* GaN2Sc (R-3m, rhombohedral): rSCAN computed minimum direct energy gap 3.296 eV
* Cd3MgO4 (Pm-3m, cubic): GGA-PBEsol formation energy per atom -1.43 eV per atom
* hexagonal close-packed Re, at 4 GPa: EAM (force field) lowest zone-centre optic mode frequency (negative when imaginary) 126.8 1/cm
* 2H-CSi: PBE0 computed minimum direct energy gap 5.861 eV [measured: CSi (3C, F-43m): smallest direct gap = 6.0 eV (298 K)]
* GaSb, +0.75% uniaxial strain along [111]: PET-MAD-S 1.6 (machine-learned potential) cell volume per atom 29.0 Å3/atom
* CuScO2 (R-3m), on the lattice of CuInO2: LDA computed VBM–CBM gap 2.24 eV [measured: unstrained CuScO2 (3-layer polytype, R-3m): optical gap = 3.88 eV (powder, UV-vis absorption spectra)]
* cubic AgCl6Cs2Sb: WC cell volume per atom 29.2 Å3/atom [measured: volume = 30.32 Å³/atom (213 K, diffraction)]
* rhombohedral GeTe, at 4 GPa: GGA-PBE cell volume per atom 26.1 Å3/atom [measured: GeTe (Fm-3m) at ambient pressure: volume = 27.16 Å³/atom (diffraction)]
* AlB2-type B2Y, -2.4% biaxial strain in the (0001) plane: GGA-PBEsol ρ_ab (phonon-limited, 300 K) 11.21 μΩ cm, phonon-limited resistivity along the c axis at 300 K 14.98 μΩ cm, electron-phonon coupling strength λ 0.409, mean free path of electrons at 300 K 9.805 nm [measured: unstrained B2Y (P6/mmm): resistivity = 39 μΩ cm (single crystal, in the basal plane, 293 K), resistivity = 39 μΩ cm (300 K)]
* hexagonal B2Re, -0.5% uniaxial strain along [0001]: GGA-PBE cell volume per atom 9.1 Å3/atom [measured: unstrained B2Re (P63/mmc): volume = 9.08 Å³/atom (diffraction)]
* orthorhombic FeS2, at 15 GPa: GGA-PBEsol longest Fe bond length in the first coordination shell 2.163 Å, ΔV/V_0 -7.027 %
* AgCuSn (F-43m, cubic), on the lattice of AgCuAl: GGA-PBEsol resistivity ρ at 300 K 3.8 μΩ cm
* rock-salt NaBr (Fm-3m), -1.5% biaxial strain in the (110) plane: r²SCAN cell volume per atom 25.5 Å3/atom [measured: unstrained NaBr (Fm-3m): volume = 26.64 Å³/atom (diffraction)]
* Cu2ScSi2 (I4/mmm, tetragonal): PET-OMAD-S (machine-learned potential) G_H 60.62 GPa, Young's modulus (Voigt–Reuss–Hill average) 156.2 GPa, elastic stiffness constant C11 192.0 GPa, elastic stiffness constant C12 69.40 GPa, elastic stiffness constant C13 91.07 GPa, elastic stiffness constant C33 226.5 GPa
* LiYTe2 (R-3m): LDA B_0 40 GPa
* InN2Sc (P3m1, trigonal), on the lattice of InAlN2: GW (G0W0@PBE) computed minimum direct energy gap 2.743 eV